DFT results

* cubic lead hafnate: PBE+U calculated E_g 2.48 eV [expt.: PbHfO3 (perovskite, Pbam): band gap 3.4 eV (optical measurement)]